Simulation summary

## YAgSSe(10-11) surface [R-3m], 11.2 Å thick
MS1 results
calculated band gap: 1.67 eV

## ordered Hf0.5Zr0.5N [P-6m2], Na_Hf, 1 in every 9 substituted
r2SCAN results
average DOS within approximately ±0.4 eV of the Fermi level: 0.243 states/eV per atom

## AlGa2S3 [Cm]
r2SCAN results
remark: doubtful: it includes the strain energy of another functional's geometry
mixing energy relative to GaS and AlS in the C2/m structure: -11.78 meV/atom

## Nb5Te4(110) surface [I4/m], 7.3 Å thick
r2SCAN results
nearest-neighbor distance averaged over all atoms: 2.791 Å
film thickness measured between the outermost atomic centers: 5.299 Å
separation of the closest pair of atoms: 2.678 Å

## Ag2IrF6 [P-31m], Pb_Ag, 16.7% Pb substitution
r2SCAN results
total spin moment per cell: 2 μ_B
largest atomic spin magnetic moment: 0.384 μ_B

## Cd4Zn4SeO7 [R3m], long dopant–dopant distance
HSE06 results
calculated width of the largest electronic gap close to EF: 0.499 eV
calculated E_LUMO − E_HOMO: 0.499 eV

## LaBiIn2O6 [Pmn2_1]
HSE06 results
atomic volume: 13.9 Å^3/atom

## FrNa2SbS4 [I-42m]
TASK results
calculated Eg (direct): 3.387 eV

## rhombohedral BiFeO3
LDA results
largest atomic spin magnetic moment: 3.834 μ_B
measured: ordered moment = 3.9 μB (for Fe, give or take 0.2, including the spin that spreads onto neighbouring oxygen, at 5 K, by inelastic neutron scattering, on a single crystal)

## BaPt3Cu2 [P6/mmm], neutral Cu vacancy, 36-atom cell, from the pure elements
r2SCAN results
formation energy: 0.89 eV

## Mg2Y3 [P4/mmm], (101) surface, 10.9 Å film
r2SCAN results
average DOS within approximately ±0.2 eV of the Fermi level: 1.286 states/eV per atom

## BaFeS2O8 [P-3], neutral V_O (3-fold site), 36-atom supercell, referenced to the pure elements
HSE06 results
formation energy: 2.78 eV